Calculated properties

[PBEsol] orthorhombic CuTiSc (Cmmm, orthorhombic) (remark: without LO-TO splitting): highest phonon wavenumber at q = 0 (without LO–TO splitting) = 256 cm-1
[r2SCAN+D3(BJ)-ATM] orthorhombic C7H13Cl2N (P212121, orthorhombic), under 1 GPa: volume = 9 Å3/atom; vs experiment: C7H13Cl2N (P212121) at ambient pressure: volume = 9.96 Å³/atom (293 K, diffraction)
[r2SCAN] rhombohedral Ni2Ca3O6 (R-3c, rhombohedral): calculated density = 4.477 g cm⁻³, mean nearest-neighbor separation = 2.039 Å, cell length a = 9.027 Å, lattice parameter c = 10.52 Å, average Ni-site bond length (6 nearest neighbors) = 1.996 Å
[HSE06] hexagonal Ag2Ni7 (P-62m, hexagonal), keeping the Ni7Cu2 lattice: calculated band-gap energy = 0.0 eV